Computed values

r²SCAN predicts that Tc3N (P6322) has a calculated band gap of 0.00 eV. HSE gives (H₂S)₂(As₄S₄) (P1̄, #2) a calculated band gap of 2.81 eV. Experimentally, GdBiO3 (fluorite-type cubic, Fm-3m) has a band gap of 2.25 eV (powder, UV-Vis diffuse reflectance). r²SCAN gives GdBiO₃ (P4₂/m, #84) a calculated band gap of 2.30 eV. HSE predicts that Pb3HfO8 (C2/c) has a calculated band gap of 1.67 eV. r²SCAN predicts that Cd2InGaGe2N6 (P1) has a calculated band gap of 1.16 eV. HSE gives Ca₄Ag₄BAs₃S₁₂ (R3, #146) a calculated band gap of 3.42 eV. r²SCAN predicts that NiFe₈Te₈ (Cmm2, #35) has a calculated band gap of 0.00 eV. HSE gives LiSr₄BiTe₃ (P4/nmm, #129) a calculated band gap of 0.82 eV. r2SCAN+U gives Mg11Ni24SnO36 (Cmmm) a calculated band gap of 1.15 eV. HSE gives Ag₈AuTa₇F₄₈ (C2/m, #12) a calculated band gap of 1.96 eV. r²SCAN gives ScHf₈Mo₄Sn₃B₂₀ (P3̄m1, #164) a calculated band gap of 0.00 eV. r²SCAN gives Al₆As₆O₂₃ (Pm, #6) (no spin) a calculated band gap of 2.09 eV. HSE gives Si₇Se₄S₁₀ (Ibam, #72) a calculated band gap of 3.11 eV. HSE06 with spin-orbit coupling predicts that HfTaN₃ (R3c, #161) has a calculated band gap of 2.74 eV. HSE gives BiInHf₂O₈ (P2, #3) a calculated band gap of 2.91 eV. HSE gives RbNbOBr₄ (C2, #5) a calculated band gap of 2.87 eV. HSE gives BaPt₂O₄ (P1̄, #2) a calculated band gap of 0.00 eV. PBE0 gives CaNdNiTaO₆ (Pc, #7) (remark: 4f levels left out) a calculated band gap of 5.92 eV. r2SCAN+U+rVV10 gives BiNi₂Re₂SbO₁₄ (P3, #143) a calculated band gap of 2.17 eV. HSE predicts that Ti(CN₂)₂ (Pn3̄m, #224) has a calculated band gap of 2.72 eV. HSE predicts that Cd₂O(CO₃) (Pnma, #62) has a calculated band gap of 3.16 eV. When Lu2O3 (cubic, Ia-3) is measured, the band gap is 5.8 eV. an optimally tuned hybrid with spin-orbit coupling gives monoclinic lutetium oxide a calculated band gap of 6.54 eV. HSE gives Ba4As2Se (Pnma) a calculated band gap of 1.60 eV. HSE gives La₂SiO₄Te (Pbcm, #57) a calculated band gap of 3.13 eV.